DFT results

InBN2 (P-4m2), +0.5% biaxial strain in the (110) plane / WC / calculated band gap 0.82 eV
epsilon-TiH2 (I4/mmm) / LDA (VWN) / calculated band gap 0.00 eV; vs experiment: TiH2 (phase not stated): band gap = 0 eV (a metal, no gap)
ordered In0.5Ga0.5N (P3m1), (0001)-plane biaxial strain: -3%, cell clamped out of plane / HSE06@PBE / calculated band gap 1.53 eV; vs experiment: In0.5Ga0.5N (alloy, wurtzite, P63mc): band gap = 1.75 eV (film, 295 K, optical absorption)
ordered Sr0.5Ca0.5Cd2P2 (C2/m) / LDA / calculated band gap 0.82 eV
purple plague (AuAl2) (Fm-3m) / revPBE / calculated band gap 0.00 eV; vs experiment: band gap = 0 eV (a metal, no gap)
cubic caesium silver indium chloride, with the lattice vectors of Cs2AgBiCl6 / HSE06@PBE / calculated band gap 2.40 eV
w-boron nitride, external pressure of 6 GPa / PW91 / calculated band gap 5.22 eV; vs experiment: BN (phase not stated) at ambient pressure: band gap = 5.8 eV (298 K)
rock-salt calcium monosulfide (Fm-3m), under biaxial strain of -0.75% in the (001) plane / GGA-PBE / calculated band gap 2.59 eV; vs experiment: unstrained CaS (Fm-3m): band gap = 4.43 eV
ordered Hf0.5Zr1.5AlC (P3m1) / GGA-PBE / calculated band gap 0.00 eV
rock-salt strontium monosulfide (Fm-3m), +1.2% [111] uniaxial strain / GW (G₀W₀@PBE) / calculated band gap 3.88 eV; vs experiment: unstrained SrS (Fm-3m): band gap = 4.1 eV (298 K)
L12 TaRh3 (Pm-3m) / AM05 / calculated band gap 0.00 eV
AlNi (R-3m), on the lattice of AlCu / GGA-PBEsol / calculated band gap 0.00 eV; vs experiment: unstrained AlNi (CsCl structure, Pm-3m): band gap = 0 eV (metallic, no gap)
calcite-type scandium orthoborate / r²SCAN / calculated band gap 4.81 eV
B20 cobalt monosilicide / revPBE / calculated band gap 0.00 eV
zinc-blende aluminum monophosphide (F-43m), shear strain of +1.2% between the [110] and [001] directions / GW (G₀W₀@LDA) / calculated band gap 2.33 eV; vs experiment: unstrained AlP (sphalerite, F-43m): band gap = 2.5 eV (298 K)
ordered Sn0.25Si0.75O2 (Immm) / HSE06@PBE / calculated band gap 5.58 eV